Compound  Space group  System  Theory  Remark  Result  lab value
SrO  P6_3/mmc  -  r2SCAN meta-GGA  -  ΔE relative to the B1 phase 86.31 meV per atom  -
Al3PAs2  P3m1  -  GFN1-xTB (tight binding)  without LO-TO splitting  highest-frequency Γ mode without LO–TO splitting 408 cm⁻¹  -
CrB-type NbB  Cmcm  -  r2SCAN meta-GGA  without LO-TO splitting  highest-frequency Γ mode without LO–TO splitting 604 cm⁻¹  -
W2AlSb3  P-4m2  -  rSCAN  -  DOS near EF (about ±0.2 eV) 0.759 states/eV per atom  -
CsBaBr3  R-3c  -  TASK  doubtful  hole effective mass (harmonic mean over directions) 2.145 m0  -
SbRh3  Pm-3m  (001) biaxial strain, ε = +1.2%  HSE06 hybrid DFT  -  lowest optical-branch frequency at the BZ center (negative for an imaginary mode) 114.9 cm⁻¹  -
CuGeAsTe  R3m  -  DFT (PBEsol)  -  atomic volume 24.2 Å³/atom  -
InSiCN  P3m1  -  TM  -  atomic volume 12.5 Å³/atom  -
PbZrP2O8  P-3m1  lattice parameters set to BaZrP2O8 values  SevenNet-0 (machine-learned potential)  -  lowest optical-branch frequency at the BZ center (negative for an imaginary mode) -89.14 cm⁻¹  -
Heusler MgNi2Sb  -  -  SevenNet-0 (machine-learned potential)  -  enthalpy of formation -0.22 eV atom⁻¹  -
ordered Zr0.5Hf0.5N  R-3m  lattice parameters set to YHfN2 values  SCAN+rVV10  -  DOS near EF (about ±0.2 eV) 0.327 states/eV per atom; mean Fermi velocity ⟨vF⟩ 7.491 10⁵ m/s  -
Ba2AuSi  R3m  -  DFT (PBEsol)  -  DOS near EF (about ±0.2 eV) 0.765 states/eV per atom; mean Fermi velocity ⟨vF⟩ 3.116 10⁵ m/s; Voigt–Reuss–Hill shear modulus 7.10 GPa; VRH Young's modulus 18.46 GPa; stiffness matrix element C11 40.86 GPa; stiffness matrix element C12 4.63 GPa  -
TaIr  Pnma  -  HISS  doubtful: it includes the strain energy of another functional's geometry  total energy with respect to the P4/mmm structure -28.91 meV per atom  -
MgNbPt2  Cmmm  -  HSE06 hybrid DFT  -  atomic volume 15.7 Å³/atom  -
NaAg3HfSe4  P-43m  -  r2SCAN meta-GGA  -  atomic volume 27.9 Å³/atom  -
C40 CrSi2  P6222  -2% biaxial strain in the (0001) plane  BLYP  -  atomic volume 12.1 Å³/atom  unstrained CrSi2 (P6422): volume 12.02 Å³/atom (diffraction)